Benchmark for NaV2O5 (Pmn21)

Volume
- calculated, PBE+U: 13.42 Å³/atom
- calculated, r²SCAN+U: 12.21 Å³/atom
- lab: 12.25 Å³/atom (diffraction)

Density
- calculated, r²SCAN+U: 3.48 g/cm³
- lab: 3.47 g/cm³ (α', X-ray density from lattice constants)